Calculations on MoW₂Al₆ intermetallic (C222) with LDA yield a volume of 14.8 A^3/atom. With HSE12s, we obtain for the barium lanthanum germanide BaLaGe₂ (Cmcm) an average DOS within approximately ±0.2 eV of the Fermi level of 0.580 states/eV per atom. With r²SCAN, we obtain for the niobium hafnium oxide Nb₃HfO₈ (Pmmm) (+2% axial strain along [100] at fixed cross-section) a mean nearest-neighbour distance of 2.044 angstrom, a minimum distance from Hf to its nearest neighbors of 2.067 angstrom and a longest Hf–neighbour distance in the first coordination sphere of 2.082 angstrom. With SevenNet-l3i5 (machine-learned potential), we obtain for Ti4Co2LiIn4 (P2/m) a volume of 18.0 A^3/atom. With HSE06+D3, we obtain for C₄H₄O₂ (P2₁) a b-axis lattice constant of 7.062 angstrom, a unit cell dimension c of 7.630 angstrom, a mass per unit volume of 1.371 g/cc, a mean nearest-neighbour distance of 1.124 angstrom and an angle between the a and c axes of the conventional cell of 101.3 deg. When it is measured, a = 7.887, b = 7.121, c = 3.937 Å (single crystal, single-crystal X-ray diffraction, on the paper's own axes). Calculations on Rb₄ZnCdGeSn (Cm) with r²SCAN yield an electron effective mass of 0.77 mₑ. With SevenNet-l3i5+D3(BJ) (machine-learned potential), we obtain for C₂₀H₁₄N₂O₈ (P1̄) (external pressure of 2 GPa) (remark: doubtful: it relaxed to a cell whose proportions differ from the given one's by over 8%; without LO-TO splitting) a maximum zone-center phonon frequency (no LO-TO splitting) of 3212 cm⁻¹. With LDA, we obtain for the lutetium aluminum hydride LuAlH₆ (R3̄m) (external pressure of 4 GPa) an electron effective mass of 0.26 mₑ. Calculations on TiRu2MoN4 (P-3m1) with TASK yield an average DOS within approximately ±0.2 eV of the Fermi level of 0.778 states/eV per atom. With LDA, we obtain for CaCu₂In intermetallic (R3̄m) (remark: without LO-TO splitting) a maximum zone-center phonon frequency (no LO-TO splitting) of 222 cm⁻¹. With SCAN+rVV10, we obtain for the magnesium iridium oxide Mg₂IrO₄ (P2/m) (remark: doubtful: it includes the strain energy of another functional's geometry) a heat of formation of -1.90 eV/atom. With MACE-MPA-0 (machine-learned potential), we obtain for ZrFeRhTl intermetallic (F4̄3m) a heat of formation of -0.16 eV/atom. Calculations on Ag4Tl4S6TeSe (P1) (+3.6% uniaxial strain along [001], other dimensions held) with r²SCAN yield a strain-induced change in total energy of 7.475 meV per atom and a uniaxial tensile stress (negative in compression) of 2.461 GPa. With MS2, we obtain for InAuSb (F-43m) a calculated band gap of 0.00 eV. With r²SCAN, we obtain for Hg3PdGa2Al3 (P-62m) a calculated band gap of 0.00 eV. Calculations on Zr₃PtNiAgAl₃ (P6̄) with HSE06 yield an average DOS within approximately ±0.4 eV of the Fermi level of 0.438 states/eV per atom.